crystal  space group  system  method  remark  result  measured
InGaAl2As2Sb2  Fmm2  -  PBE  -  lattice constant a 8.600 Å; lattice constant b 8.639 Å; lattice constant c 12.13 Å; density 4.658 g/cm³; mean distance to the nearest neighbour 2.583 Å  -
Si2GeO6  C2  -1.6% biaxial strain in the (010) plane  MACE-MPA-0 (machine-learned potential)  -  volume 13.3 Å³/atom  -
Au₂I₃  R3̄c  -  PET-MAD-S 1.6 (machine-learned potential)  without LO-TO splitting  highest zone-center phonon frequency 124 cm-1  -
YAl2N3  P-3m1  -  PBE  -  density 4.859 g/cm³; mean distance to the nearest neighbour 2.155 Å; lattice constant a 3.107 Å; lattice constant c 7.556 Å; mean distance from the Al site to its 6 nearest neighbours 2.127 Å  -
Heusler SnAg₂Li  -  -  MACE-MPA-0 (machine-learned potential)  -  formation energy -0.23 eV/atom  -
PdPtI4  Pc  -  PBEsol  -  hole mass (harmonic mean over directions) 0.672 m_e; shear modulus (Hill average) 9.95 GPa; Young's modulus (Hill average) 23.61 GPa; Poisson's ratio (Hill average) 0.186; longitudinal speed of sound in a polycrystal 1.900 km/s  -
VWSe₄  Cmmm  -  PBE  -  net magnetic moment 0.12 μB/atom  -
InGa5P3As3  Cm  -1.5% biaxial strain in the (001) plane  LDA  -  hole mass (harmonic mean over directions) 0.154 m_e  -
Cs3BiSbBr9  P3m1  +2.4% uniaxial strain along [1-100]  HSE06@PBE  -  calculated smallest direct gap 2.969 eV  -
InSb-I  -  -  PBE  -  shear modulus (Hill average) 19.62 GPa; Young's modulus (Hill average) 50.08 GPa; elastic constant C11 54.83 GPa; elastic constant C12 28.49 GPa; elastic constant C44 25.64 GPa; Poisson's ratio (Hill average) 0.276  shear modulus = 22.1 GPa (isotropic average of measured elastic constants), Young's modulus = 61.9 GPa (zincblende, isotropic polycrystal average), C11 = 66.08 GPa, C12 = 36.5 GPa (300 K), C44 = 30.2 GPa (single crystal, 300 K), Poisson's ratio = 0.298 (isotropic average of measured elastic constants)
8H-SiC  -  initialized in the P63mc phase  PBEsol  -  bulk modulus 222 GPa  SiC (zinc-blende (B3, 3C), F-43m): bulk modulus = 221 GPa (powder, 300 K, in situ synchrotron XRD)
AlGaAs₂  P3m1  -  LDA  -  shear modulus (Hill average) 41.45 GPa; Young's modulus (Hill average) 105.2 GPa; elastic constant C11 137.4 GPa; elastic constant C12 51.98 GPa; elastic constant C13 36.59 GPa  -
SnPbSTe  Pmm2  biaxially strained by -3% in the (001) plane  r2SCAN  -  longest distance from Pb to its first shell of neighbours 3.259 Å; strain normal to the (001) plane 2.853 %  -
FeBiS₃  R3m  2 GPa  revPBE  doubtful  net magnetic moment 0.54 μB/atom  -
WCoP  Pnma  uniaxial strain ε = -1% along [010]  r2SCAN  -  longest distance from Co to its first shell of neighbours 2.302 Å; mean transverse strain 0.331 %  -
Sc₂O₃  R3m  uniaxial strain ε = -1.2% along [112̄0]  PBEsol  -  calculated smallest direct gap 3.551 eV  unstrained Sc2O3 (Ia-3): optical gap = 5.65 eV (polycrystal, Tauc analysis of the UV absorption edge)
NiPt₂TiSi₄  Pm  biaxially strained by +0.8% in the (010) plane  r2SCAN  -  density of states within about 0.2 eV of the Fermi level 0.538 states/eV per atom  -
AgAuPt₂  C2/m  +2.25% [100]/[010] shear strain  WC  -  density of states within about 0.2 eV of the Fermi level 0.479 states/eV per atom  -
Ge7C  P3m1  -  SevenNet-0 (machine-learned potential)  doubtful: it relaxed to a cell whose proportions differ from the given one's by over 8%  elastic constant C44 21.85 GPa  -
ZrTiN  Cmmm  +2% uniaxial strain along [010]  PBE  -  density of states within about 0.2 eV of the Fermi level 0.579 states/eV per atom; energy relative to the unstrained cell 5.506 meV/atom; uniaxial stress, positive in tension 5.852 GPa  -
Ge  P6₃/mmc  -  r2SCAN  -  density of states within about 0.2 eV of the Fermi level 0.417 states/eV per atom  -
Ti₂NbHfSi₄  Pmmm  -  RPBE  doubtful: it includes the strain energy of another functional's geometry  formation energy -0.40 eV/atom  -
zinc-blende CdS  F4̄3m  uniaxial strain ε = -3% along [001]  PBEsol  -  calculated smallest direct gap 0.935 eV  unstrained CdS (cubic, F-43m): band gap = 2.5 eV (298 K)
NiFeMn  Cm  -  SevenNet-0 (machine-learned potential)  -  volume 10.6 Å³/atom  -